Simulation summary

In$_2$AlN$_2$As [P3m1] (-1% biaxial strain in the (0001) plane) was studied in r²SCAN, where its calculated E$_{gap}$ equals 0.00 eV.
Ge$_3$Sn$_8$C [P3m1] (-3% biaxial strain in the (0001) plane) was studied in r²SCAN, where its average volume per atom equals 27.6 Å³/atom.
Within PBEsol, LaNiO6Cl [P312] (remark: not the ground state) is found to have a G$_{Hill}$ of 52.14 GPa, a Young's modulus (Voigt–Reuss–Hill average) of 139.7 GPa, a C$_{11}$ of 245.1 GPa, a C$_{12}$ of 134.9 GPa, a C$_{13}$ of 92.38 GPa and a C$_{33}$ of 199.9 GPa.
La$_2$AsN [P4/mmm] (-1.2% uniaxial strain along [110]) was studied in PBEsol+D3, where its strain energy E$_s$ equals 2.226 meV/atom and its stress along the uniaxial loading direction (positive for tension) equals -2.594 GPa.
HfZr$_3$STe$_7$ [P3m1] was studied in rev-vdW-DF2, where its average volume per atom equals 28.9 Å³/atom.
Within GAM, Hg$_4$ZnSeTe$_4$ [R3m] (+1% uniaxial strain along [0001], other dimensions held) is found to have a stress along the uniaxial loading direction (positive for tension) of 0.524 GPa.
Within G0W0+BSE, InScB$_2$N$_4$ [P3m1] (on the lattice of InAlB2N4) is found to have an E$_b$^exc of the direct-exciton ground state of 0.294 eV and a lowest dipole-allowed exciton energy of 2.337 eV.
Within r²SCAN, Sr$_2$Mg$_2$AgAu$_3$Zn$_2$ [C2] is found to have a DOS within ~0.2 eV of E$_F$ of 0.427 states/eV per atom.
MnFe2Pt2Ni [P4/mmm] was studied in PBEsol (remark: not the ground state), where its calculated E$_{gap}$ equals 0.00 eV.
MnNiF$_6$ [R-3] was studied in PBEsol+SOC, where its total magnetic moment per atom equals 0.62 μ_B/atom. Experiment gives MnNiF6 (R-3) a saturation moment per atom of 0.569 μB (LiSbF6 type, 4.2 K, magnetization vs 1/H).
Within PBEsol, CdSr$_2$RhO$_5$ [Immm] is found to have a formation energy from the elements of -1.68 eV atom⁻¹.
BeHg2ZnTe4 [R3m] was studied in r²SCAN, where its average volume per atom equals 30.5 Å³/atom.
Within r²SCAN, Fe3C [R-3c] (spins parallel) is found to have a DOS within ~0.2 eV of E$_F$ of 0.501 states/eV per atom, a spin polarization near the Fermi level of -51.81 % and a largest single-site spin moment (m$_{max}$) of 2.461 μB.
Within PBEsol, Mn$_3$Fe$_2$Co$_2$ [Fmmm] (+2.4% uniaxial strain along [001], other dimensions held) is found to have a DOS within ~0.2 eV of E$_F$ of 1.571 states/eV per atom, a spin polarization near the Fermi level of 12.72 %, a largest single-site spin moment (m$_{max}$) of 2.313 μB, a strain energy E$_s$ of 7.554 meV/atom and a stress along the uniaxial loading direction (positive for tension) of 9.190 GPa.
Ti$_3$Co$_4$Cu [R-3m] was studied in PET-OMat-S (machine-learned potential) (remark: without LO-TO splitting), where its highest optical phonon frequency at Γ equals 288 1/cm.
NaBiS$_2$ [R3m] was studied in WC, where its calculated E$_{gap}$ equals 1.12 eV. In the lab, NaBiS2 (alloy, Fm-3m) shows a band gap of 1.4 eV (nanostructure, optical absorption).
Within HSE06, Y$_3$O$_4$Br [P4/mmm] (remark: doubtful: the cell is unstable against strain in DFT) is found to have a C$_{11}$ of 190.0 GPa, a C$_{12}$ of 63.67 GPa, a C$_{13}$ of 15.50 GPa, a C$_{33}$ of 83.58 GPa and a C$_{44}$ of -12.13 GPa.
Y$_3$AgCd$_2$ [P-3m1] was studied in MACE-MPA-0 (machine-learned potential), where its C$_{44}$ equals 23.97 GPa, its ν$_H$ equals 0.290, its polycrystalline longitudinal elastic wave velocity v$_l$ equals 3.805 km/s, its polycrystalline shear wave velocity equals 2.069 km/s and its Debye temperature Θ$_D$ from the average sound velocity equals 232.7 K.
Zr$_2$HfS$_2$Se$_4$ [P3m1] was studied in MS-PBEl, where its electron band mass equals 0.52 m_0.
Mg$_3$NbIr$_4$ [I4/mmm] was studied in HSE06 (remark: doubtful: it includes the strain energy of another functional's geometry), where its formation energy from the elements equals -0.61 eV atom⁻¹.
Within r²SCAN, Sc2AuIn8 [P4/mmm] is found to have a DOS within ~0.4 eV of E$_F$ of 0.411 states/eV per atom.
Within PBEsol+DMFT, Sc$_2$FeCo$_3$ [R-3m] (-1.6% biaxial strain in the (0001) plane) is found to have a highest long-lived on-site d-electron moment in the paramagnetic (PM) phase of 1.075 μB, an instantaneous d-shell moment (maximum over sites) of 2.012 μB and a ratio of the quasiparticle effective mass to the band mass of 1.932.
Within mBEEF, zinc-blende HgSe [F-43m] is found to have an average volume per atom of 29.6 Å³/atom. Experimentally, HgSe (F-43m) has a volume of 28.07 Å³/atom (diffraction).
Within r²SCAN, Ba$_3$Ga$_4$Pb$_2$ [C2/m] is found to have an avg. NN distance at the Pb site (3 neighbors) of 2.781 angstrom.